{"formula": "akimotoite (MgO3Si)", "case": "under an applied pressure of 3 GPa", "observed": "MgO3Si (ilmenite, R-3) at ambient pressure: bulk modulus 212 GPa (Brillouin scattering)", "xc": "GGA-PBEsol", "bulk modulus [GPa]": 216}
{"formula": "hexagonal close-packed Zr", "observed": "bulk modulus 89.8 GPa (hcp, polycrystal, 298 K)", "xc": "GGA-PBE", "bulk modulus [GPa]": 94}
{"formula": "α-AlLiO2", "sg": "R-3m, No. 166", "case": "under +2.25% shear between [0001] and [1-100]", "xc": "GGA-PBEsol", "bulk modulus [GPa]": 147}
{"formula": "L21 AlHfPd2", "xc": "GGA-PBEsol", "bulk modulus [GPa]": 174}
{"formula": "rock-salt HfC", "sg": "Fm-3m", "observed": "bulk modulus 241 GPa (298 K)", "xc": "r²SCAN", "bulk modulus [GPa]": 246}
{"formula": "C15 ScAl2", "sg": "Fd-3m", "xc": "PET-OMAD-S (machine-learned potential)", "bulk modulus [GPa]": 80}
{"formula": "AlB2-type VB2", "sg": "P6/mmm", "observed": "bulk modulus 322 GPa", "xc": "PET-MAD-S 1.6 (machine-learned potential)", "bulk modulus [GPa]": 242}
{"formula": "Ba2Hg3Sr", "sg": "P-3m1, No. 164", "xc": "GGA-PBEsol", "bulk modulus [GPa]": 30}
{"formula": "Al2CaS4", "sg": "I-4, No. 82", "xc": "PET-OMat-S (machine-learned potential)", "remark": "doubtful: it relaxed to a cell whose proportions differ from the given one's by over 8%", "bulk modulus [GPa]": 26}
{"formula": "F2HNa", "sg": "R-3m, No. 166", "xc": "PET-OMAD-S (machine-learned potential)", "bulk modulus [GPa]": 31}
{"formula": "gamma-BrCu", "observed": "bulk modulus 36.6 GPa (powder, high-pressure neutron diffraction)", "xc": "GGA-PBEsol", "bulk modulus [GPa]": 55}
{"formula": "IrCuAl", "sg": "P3m1", "xc": "r²SCAN", "bulk modulus [GPa]": 194}
{"formula": "Au", "observed": "bulk modulus 166 GPa (298 K)", "xc": "LDA", "bulk modulus [GPa]": 194}
{"formula": "AlGeY", "sg": "I41md, No. 109", "xc": "GGA-PBEsol", "bulk modulus [GPa]": 86}
{"formula": "GeRuTi", "sg": "P4/nmm, No. 129", "xc": "GGA-PBEsol", "bulk modulus [GPa]": 147}
{"formula": "Pt3Ga", "sg": "I4/mcm", "xc": "GGA-PBEsol", "bulk modulus [GPa]": 247}